Bi2FeO(SeO3)2Cl3 (P21/m): calculated and measured properties

### Volume
| source | value | notes |
|---|---|---|
| experiment | 16.77 Å³/atom | 90 K, diffraction |
| r2SCAN+U+rVV10 | 16.62 Å³/atom | calculated |